Calculations on ZnBe2N2 in P6_3mc, No. 186 with HSE06 yield a calculated E_gap of 3.6 eV.
With r²SCANh, we obtain for Rb2CrSnCl6 in I4/m, No. 87 a r2SCANh band gap of 1.89 eV and a difference between the direct and fundamental band gaps (r2SCANh) of 0.03 eV.
With r2SCAN, we obtain for Ruddlesden-Popper Ba2ZrO4 a cell volume per atom of 17 Å³/atom. Experiment gives Ba2ZrO4 (I4/mmm) a volume of 17.16 Å³/atom (diffraction).
Calculations on CsKCaSi4 in P2_1/m, No. 11 with r2SCAN yield a cell volume per atom of 30 Å³/atom.
Calculations on BiGaO3 in P4mm, No. 99 with r²SCAN+rVV10 yield a cell volume per atom of 13 Å³/atom.
Calculations on SrCu2Ge2 in P4/nmm, No. 129 with r2SCAN yield a ΔHf of -0.4 eV per atom.
With r2SCAN, we obtain for G-phase Hf6Ni16Si7 a cell volume per atom of 13 Å³/atom.
Calculations on KNi2F5 in C2/m, No. 12 with HSE06 yield a calculated E_gap of 6.2 eV.
Calculations on Gd2Ru3Ge5 in Ibam with r2SCAN yield a ΔHf of -0.7 eV per atom.
Calculations on LaSeCl in P-62m with PBE yield a calculated Eg^dir of 1.45 eV.
Calculations on double perovskite Ca2TiSiO6 with r²SCANh yield a calculated Eg^dir of 3.80 eV, a crystal density of 4.14 g/cm³ and a signed distance to the hull of all other phases (positive above) of 82 meV per atom.
With r2SCAN, we obtain for Ba2CoSbO6 in P4/mmm a site magnetic moment (max.) of 2.87 Bohr magnetons, a Js of 0.00 T and an energy by which FM order is favored over the best competing order of -172 meV per magnetic atom.
With r²SCANh, we obtain for zinc thioaluminate (ZnAl2S4) in I-4, No. 82 a cell volume per atom of 21 Å³/atom. In the lab, ZnAl2S4 (Fd-3m) shows a volume of 17.88 Å³/atom (diffraction).
With HSE06, we obtain for K2Ga2O(BO3)2 in P321, No. 150 a calculated E_gap of 5.7 eV.
Calculations on Sc2CF2 in Pmmn with HSE06 yield a calculated E_gap of 1.3 eV.
Calculations on Sr2Eu2Sb2O in I4/mmm, No. 139 with r2SCAN yield a cell volume per atom of 30 Å³/atom.
Calculations on copper hydroxide fluoride (Cu(OH)F) in P2_1, No. 4 with PBEsol yield an energy width of the frontier d-orbital band of 2.15 eV, a t_max (frontier d bands) of 0.243 eV, a number of dimensions spanned by the strong hopping paths of 3 and a frontier d-level spread of 0.60 eV.
With r²SCAN+U, we obtain for WF3 in R-3c a crystal density of 7.01 g/cm³.
With HSE06, we obtain for Ag2PdCl6 in Fm-3m a calculated E_gap of 1.8 eV.
With r²SCAN+U, we obtain for HeCoF3 in Cmmm, No. 65 a net magnetic moment μ of 0.0 μ_B/atom.
With PBEsol+DMFT at 600 K with a fixed double counting, paramagnetic, we obtain for vanadium dioxide (VO2) in Pbcn, No. 60 (double counting: fixed, kelvin: 600) a DMFT spectral gap in the paramagnetic state of 0.0 eV, a m*/m_band (DMFT) of 2.2, a DMFT Sommerfeld coefficient Cel/T per formula unit of 18.8 mJ/(mol K²), a largest persistent on-site moment along one axis in the paramagnetic DMFT solution of 0.7 Bohr magnetons and a largest single-axis instantaneous local moment from dynamical mean-field theory of 1.62 Bohr magnetons. In experiments on VO2 (phase not stated), the band gap is 0.6 eV (insulating phase).
Calculations on Mg2Ni5In3 in R-3m with r2SCAN yield a cell volume per atom of 14 Å³/atom.
With r²SCAN+U, we obtain for Ni5O8 in R-3m, No. 166 a site magnetic moment (max.) of 1.82 Bohr magnetons, a Js of 0.36 T and a spin polarization ratio at the Fermi energy (absolute value) of 100 %.
Calculations on CaLaF5 in P2_12_12_1, No. 19 (NSP calculation) with r2SCAN yield a ΔHf of -4.3 eV per atom.
Calculations on triiron silicide (Fe3Si) in Pm-3m, No. 221 with PBE yield a cell volume per atom of 11 Å³/atom. Experiment gives Fe3Si (Fm-3m) a volume of 11.34 Å³/atom (diffraction).
With r²SCAN+rVV10, we obtain for CsRb2YBr6 in Pc, No. 7 a ΔHf of -2.1 eV per atom.
With GW (G0W0 from r²SCAN), we obtain for SiO(SO4) in I2_12_12_1, No. 24 a calculated E_gap of 9.8 eV.
With PBEsol+DMFT at 600 K, paramagnetic, we obtain for CoGe(BO3)2 in R-3, No. 148 (double counting: following, kelvin: 600) a DMFT band gap in the paramagnetic phase of 4.5 eV, a largest persistent on-site moment along one axis in the paramagnetic DMFT solution of 2.9 Bohr magnetons and a largest single-axis instantaneous local moment from dynamical mean-field theory of 2.91 Bohr magnetons.
Calculations on PbLuAuSe3 in P-1, No. 2 with rev-vdW-DF2 yield a cell volume per atom of 26 Å³/atom.
Calculations on spinel cobalt orthogermanate with a test of r²SCAN+U's magnetic order (no splitting calculated) yield a mean AM spin splitting at the HSE06 level of 0.000 eV.
Calculations on Cr3O5 in P-1, No. 2 with r²SCAN+U yield a cell volume per atom of 10 Å³/atom.
With PBE, we obtain for Li7Pt2As3 in P3m1, No. 156 a ΔHf of -0.7 eV per atom.